First-principles data

ZnPdO2 (R-3m) by DFT (PBEsol) => formation enthalpy -0.81 eV per atom
Rb3Cs3TeSe5 (P31m), 2/2 superlattice by DFT (PBEsol) => formation enthalpy -0.91 eV per atom
Ti4SnSb (P-3m1), 2 + 2 superlattice by r2SCAN meta-GGA => formation enthalpy -0.40 eV per atom
PbZrO3 (Amm2) by r2SCAN meta-GGA (remark: doubtful) => formation enthalpy -2.76 eV per atom
InNb2TiMg2 (Cm), 2/2 superlattice by PET-OMat-S (machine-learned potential) => formation enthalpy 0.11 eV per atom
Cu3AsSe2S2 (P-42m), 2/2 superlattice by r2SCAN meta-GGA => formation enthalpy -0.23 eV per atom
CaSrRb2P2 (P-4m2) by BEEF-vdW => formation enthalpy -0.77 eV per atom
AlB2-type VB2 by rSCAN (remark: doubtful: it includes the strain energy of another functional's geometry) => formation enthalpy -0.78 eV per atom [lab value: formation enthalpy = -203.7 kJ/mol (298 K, phase equilibria)]
MnRhCoAl (F-43m) by r2SCAN meta-GGA => formation enthalpy -0.59 eV per atom
PdCoSi2 (Pmn21), 2/2 superlattice by MACE-MPA-0 (machine-learned potential) => formation enthalpy -0.52 eV per atom
Cr3Si-type PtNb3 by TPSS (remark: doubtful: it includes the strain energy of another functional's geometry) => formation enthalpy -0.40 eV per atom
Ni6SrBa (R-3m), 2/2 superlattice by PET-OMat-S (machine-learned potential) => formation enthalpy -0.02 eV per atom